Calculated properties

orthorhombic TaCuS₃ [Pnma, orthorhombic], +1% (001) biaxial strain by r2SCAN0 -> calculated Eg^dir 2.084 eV [expt.: unstrained TaCuS3 (Pnma): band gap = 1.24 eV (photoluminescence)]
2H-WTe₂ by HSE06@PBE -> calculated band-gap energy 1.16 eV [expt.: WTe2 (1T'): band gap = 0.06 eV (monolayer, film, epitaxial, approximate, spin-orbit gap, STS and ARPES)]
monoclinic PbZrSi₂Ge₄ [Pm, monoclinic] by PBE -> formation enthalpy 0.07 eV per atom
orthorhombic In₂BPSb₂ [Imm2, orthorhombic] by PBE -> formation enthalpy 0.28 eV per atom